Simulation summary

MEAM (force field) run on Mn7Co in R-3m finished: arithmetic mean of the Voigt and Reuss shear moduli = 36.59 GPa, Young's modulus (Voigt–Reuss–Hill average) = 101.3 GPa, second-order elastic constant C11 = 233.4 GPa, second-order elastic constant C12 = 115.0 GPa, second-order elastic constant C13 = 89.97 GPa, second-order elastic constant C33 = 257.2 GPa
MACE-MPA-0 (machine-learned potential) run on FeScO3 in R-3c (remark: without LO-TO splitting) finished: top zone-centre optical mode = 564 cm-1
HSEsol run on GeBiSbTe4, sheet, +2.4% biaxial strain in its plane (remark: doubtful) finished: electron affinity (EA) = 5.35 eV
PET-MAD-S 1.6 (machine-learned potential) run on SnZnGePAs in P1 finished: arithmetic mean of the Voigt and Reuss shear moduli = 36.63 GPa, Young's modulus (Voigt–Reuss–Hill average) = 91.58 GPa, isotropic Poisson ratio (VRH) = 0.250, polycrystalline longitudinal elastic wave velocity vl = 4.474 km s⁻¹, S-wave velocity of the polycrystalline material = 2.583 km s⁻¹, θD from the mean sound velocity = 305.0 K
CHGNet 0.3.0 (machine-learned potential) run on fergusonite NbYO4, (010) biaxial strain, ε = -2.25% finished: volume = 12.5 A^3/atom [measured: unstrained NbYO4 (C2/c): volume = 12.22 Å³/atom (diffraction)]
r²SCAN run on K2SnI6 in P21/c finished: volume = 42.6 A^3/atom
SCAN run on Al2NiPt in Fm-3m (remark: doubtful: it includes the strain energy of another functional's geometry) finished: ΔHf = -1.03 eV/atom
HSE03 run on Zr2FeSi2 in C2/m finished: calculated band gap Eg = 0.00 eV
r²SCAN run on Al3TaTi2 in Cmmm, -1.2% axial strain in the [100] direction finished: largest Ta–ligand distance in the first coordination shell = 2.867 angstrom, strain averaged over the two transverse directions = 0.439 %
r²SCAN run on Ti2CrPt9 in P4/mmm finished: calculated band gap Eg = 0.00 eV
r2SCAN+rVV10 run on MoTa2S4Se2 in P-6m2, (0001) biaxial strain, ε = -3% finished: reflectance R at λ = 589 nm = 30.81 %, index of refraction at 589 nm = 3.428, absorption index k at 589 nm = 0.459, index of refraction at 193 nm = 2.259, absorption index k at 193 nm = 2.069
B3LYP run on SiO2 in P1, uniaxial [100] strain of +2%, laterally clamped finished: calculated lowest direct band-gap energy E_dir = 7.745 eV [measured: unstrained SiO2 (P42/mnm): optical gap = 8.75 eV (single crystal, 290 K, optical absorption threshold)]
WC run on Zn2MgSeTe2 in Immm finished: calculated band gap Eg = 0.00 eV
r2SCAN+rVV10 run on CsAs4N3O6 in P6/mmm finished: average electron effective mass = 0.42 m₀
PBEsol+SOC run on Fe4Pd3Pt in I4/mmm finished: magnetic moment per atom = 1.61 Bohr magnetons per atom
r²SCAN run on Zr3Pt2Ni in P21/m finished: ΔHf = -0.95 eV/atom
rev-vdW-DF2 run on Sb2Te3 in P-3m1, +2% axial strain in the [1-100] direction (remark: doubtful: the gap is so narrow that the bands may be crossed or inverted) finished: calculated lowest direct band-gap energy E_dir = 0.098 eV
r²SCAN run on CrTi4N4 in I4/m, (001) biaxial strain, ε = +2.4% finished: volume = 10.6 A^3/atom
r²SCAN run on GaFeU in P-62m, uniaxial [0001] strain of +2.4%, laterally clamped (remark: doubtful) finished: magnetic moment per atom = 0.18 Bohr magnetons per atom
PET-OMAD-S (machine-learned potential) run on Zn4GeSb3 in Pm-3m, using the Au4GeSb3 cell parameters finished: second-order elastic constant C11 = 112.2 GPa, second-order elastic constant C12 = 19.52 GPa, second-order elastic constant C44 = -3.91 GPa
GGA-PBEsol run on SnZnAg2S3Te in Cm finished: ΔHf = -0.31 eV/atom
PET-OMAD-S+D3(BJ) (machine-learned potential) run on α-CF4 in C2/c, at 0.5 GPa finished: volume = 13.1 A^3/atom [measured: CF4 (C2/c) at ambient pressure: volume = 13.28 Å³/atom (diffraction)]
PET-OMAD-S (machine-learned potential) run on SnTi4C2Se in P-6m2 finished: frequency of the lowest Γ-point optical mode (negative values denote imaginary frequencies) = 79.87 cm-1
PET-OMat-S (machine-learned potential) run on Al9NiRu2Ti4 in P4mm finished: frequency of the lowest Γ-point optical mode (negative values denote imaginary frequencies) = 58.38 cm-1